DFT results

Compound, Space group, Case, Theory, Remark, Result, measured
MgCdTe2, "R3m, rhombohedral", "(11-20) surface, 11.4 Å thick film", HSE12, -, calculated smallest direct gap 2.831 eV, -
ThCu2P2, "P-3m1, trigonal", -, r²SCAN, -, calculated smallest direct gap 0.701 eV, -
YSc4N5, "I4/m, tetragonal", -, HSE, -, calculated smallest direct gap 1.693 eV, -
Ge2Si, "I41/amd, tetragonal", "(101) surface, H-terminated 11.6 Å slab", GGA-PBEsol, -, calculated smallest direct gap 0.980 eV, -
CsLiPbSe2, -, "(001) surface slab, thickness ≈ 10 Å, indices referred to the ordered cell", HSE12, -, calculated smallest direct gap 2.528 eV, -
Cs2Sb, Pnma, "(110) surface, 8.8 Å film", GGA-PBEsol, doubtful: the gap is so narrow that the bands may be crossed or inverted, calculated smallest direct gap 0.060 eV, -
4H-lead iodide, -, -, r2SCAN+rVV10, -, calculated smallest direct gap 2.612 eV, "PbI2 (P63mc): band gap = 2.54 eV (nanostructure, 6 nm, 4 K, band-edge exciton photoluminescence peak wavelength)"
SbSeCl, "C2/m, monoclinic", "2D form, 4-layer stack", HISS, -, calculated smallest direct gap 1.983 eV; hole mass (harmonic mean over directions) 0.550 m_e, -